formula  space group  case  functional  remark  result  measured
AlGaNP  Pm, No. 6  carbon incorporated on the nitrogen sublattice (CN) (site 3 of 6), doped with 16.7% carbon  AM05  -  computed ε(lowest unoccupied) − ε(highest occupied) 0.000 eV  -
ordered CdS₀.₈Se₀.₂  R3m, No. 160  (112̄0) surface, 6.2 Å slab  r2SCAN  -  electron affinity (EA) 3.96 eV  -
TiSnS₄  C2/m, No. 12  -  PBE+D3(BJ)  -  DOS within ~0.2 eV of E_F 0.169 states/eV per atom  -
MnP-type VS  -  (001) surface, 8.6 Å slab  PET-OMat-S (machine-learned potential)  -  surface formation energy 0.89 J/m²  -
cubic BaZrO₃  Pm3̄m, No. 221  -  PBE  -  isotropic aggregate V_P 6.726 km/s; polycrystalline transverse sound velocity 3.917 km/s; elastic Debye temperature θ_D 522.3 K  Debye temperature = 544 K (from elastic constants, ultrasonic pulse echo)
CoGa3  P42/mnm  (100) surface, 6.3 Å film  PBE  -  average nearest-neighbor distance 2.396 Å; height difference between the highest and lowest nuclei in the film 4.678 Å; min. internuclear distance 2.274 Å  -
VSnSe₄  C2/m, No. 12  2D form, 1-layer-thick film  r²SCAN+rVV10  doubtful  spin polarisation of the electronic states near the Fermi level 64.83 %  -
FeNiB₂  Amm2, No. 38  (010) surface, 8.7 Å slab  PBE  -  net spin moment 0.34 Bohr magnetons per atom  -